Simulation summary

We ran HSE on GeTe3O8 [Ia-3] and found that its calculated E_g is 4.68 eV.
When B1 KH is calculated with r²SCAN, the net magnetization is 0.00 Bohr magnetons per atom.
We ran HSE on Ca5Al6O14 [Cmc21] and found that its calculated E_g is 5.99 eV.
When La2O3 (C-form, Ia-3) is measured, the optical gap is 5.6 eV (film, onset of strong absorption, UV absorption edge). When La2O3 (P-3m1) is measured, the band gap is 5.4 eV (single crystal, optical absorption edge) and the density is 6.51 g/cm³ (approximate). We ran HSE on La2O3 [R-3c] and found that its calculated direct band gap is 5.52 eV, its bandgap calculated with spin–orbit coupling (SOC) is 5.20 eV, its ρ is 6.16 g/cm³ and its energy relative to competing phases is 57 meV/atom.
We ran BSE on r²SCAN on trigonal POF3 [P-3m1] and found that its linear dichroism in O K-edge XAS is 6.53 Mb and its BSE core-exciton binding energy of the first O K-edge peak is 4.1 eV.
We ran r²SCAN+rVV10 on rhombohedral BiScGe2Te6 [R3] and found that its incompressibility is 26 GPa.
We ran r²SCAN, quasi-harmonic to first order on rhombohedral AlRhO3 [R3m] and found that its direction-averaged linear expansion coefficient α_L(300 K) computed with the r2SCAN functional is 4.7 ×10⁻⁶ K⁻¹, its r²SCAN mean coefficient of linear thermal expansion (CLTE) between 300 and 1000 K is 6.5 ×10⁻⁶ K⁻¹, its average Grüneisen parameter at room temperature (r2SCAN) is 1.20 and its thermal pressure coefficient αK_T at room temperature calculated with r²SCAN is 3.35 MPa/K.
We ran r²SCAN+D4 on triclinic Y2Hg9Ge4F24(001) [P-1] and found that its surface energy is 0.27 J/m2.
We ran HSE on CuGaSnTe4 [I-4] and found that its cell volume per atom is 31.6 Å³ per atom.
We ran r²SCAN+U on orthorhombic Ba2CuO3 [Cmcm] and found that its calculated Kane energy parameter of the lowest vertical band-to-band transition is 0.85 eV, its calculated optical absorption edge minus bandgap is 0.09 eV, its birefringence Δn at 589 nm is 0.745 and its real part of the complex refractive index at 589 nm is 2.46.
We ran r²SCAN+rVV10 on orthorhombic Sr14Ge11N6 [Pmn2_1] and found that its ΔE_f is -0.81 eV/atom.
We ran strained cells' levels (r²SCAN, without spin-orbit coupling) on rhombohedral TlBiTeSe [R3m] (temperature: 300, bands: hse06, carriers: holes, doping: 19) and found that its hole deformation potential Ξ_h is 5.5 eV.
When monoclinic BeGeSe3 [Cc] is calculated with r²SCAN, the net magnetization is 0.00 Bohr magnetons per atom.
When orthorhombic ZrSnO4 [Cmmm] is calculated with GGA-PBEsol, the ΔE_f is -2.58 eV/atom.
We ran r²SCAN on SrGa2O4 [Pmmn] and found that its dimensionless Fröhlich parameter α (electrons) is 1.72, its binding energy of the large electron polaron is 120.3 meV, its electron large-polaron effective mass is 0.498 mₑ, its Fröhlich coupling constant for holes is 4.85, its hole Fröhlich polaron binding energy E_pol is 355.4 meV and its mean longitudinal optical phonon energy ħω_LO is 68 meV.
We ran r²SCAN on hexagonal CsAuSi [P6_3/mmc] and found that its ρ is 5.11 g/cm³, its energy relative to competing phases is 86 meV/atom, its cohesive energy is 3.18 eV/atom and its D(E_F) is 0.28 per eV per atom.
We ran PBEsol, from the optical spectrum on cubic CaY3Te4 [Pm-3m] (wavelength: 555, thickness: 200) and found that its plasma frequency ω_p of the free electrons is 5.02 eV.
When trigonal TiV2C3 [P-3m1] is calculated with GGA-PBEsol, the cell volume per atom is 9.1 Å³ per atom.
We ran r²SCAN+U on cubic Mg3VO4 [Pm-3m] and found that its cell volume per atom is 9.6 Å³ per atom.
We ran Boltzmann equation in PET-MAD, on a structure that the potential relaxed and DFT didn't on tetragonal Li2CuVS4 [P-42m] (temperature: 300) and found that its κ_C/(κ_P + κ_C) at room temperature (phonon BTE, ML potential) is 1.64 %, its relative weight of the four-phonon channel in the scattering of phonons that carry heat, from MLIP-based Boltzmann transport at room temperature is 21.3 %, its MFP below which phonons contribute 50% of κ_lat at room temperature (ML potential, BTE) is 31.6 nm, its MLIP lattice thermal conductivity in the a direction at room temperature from the phonon BTE is 3.20 W/mK, its MLIP-BTE κ_l ∥ b at room temperature is 3.20 W/mK and its c-axis κ_lat at room temperature from Boltzmann transport with a machine-learned force field is 10.09 W/mK.
We ran r²SCAN on tetragonal Fe2Ge3 [P-4c2] and found that its cell volume per atom is 14.0 Å³ per atom.
When ZrTiO4 (orthorhombic, Pbcn) is measured, the density is 5.15 g/cm³ (theoretical density from unit cell). We ran r²SCAN+U on tetragonal ZrTiO4 [I4_1/amd] and found that its ρ is 4.56 g/cm³ and its energy relative to competing phases is 108 meV/atom.
When CaNiH3 [Pm-3m] is calculated with GGA-PBEsol, the resistivity of a square wire of width 8 nm at room temperature is 5.6 micro-ohm cm.
When tetragonal Ni2Ir2Pt [I4/mmm] is calculated with GGA-PBEsol, the net magnetization is 0.00 Bohr magnetons per atom.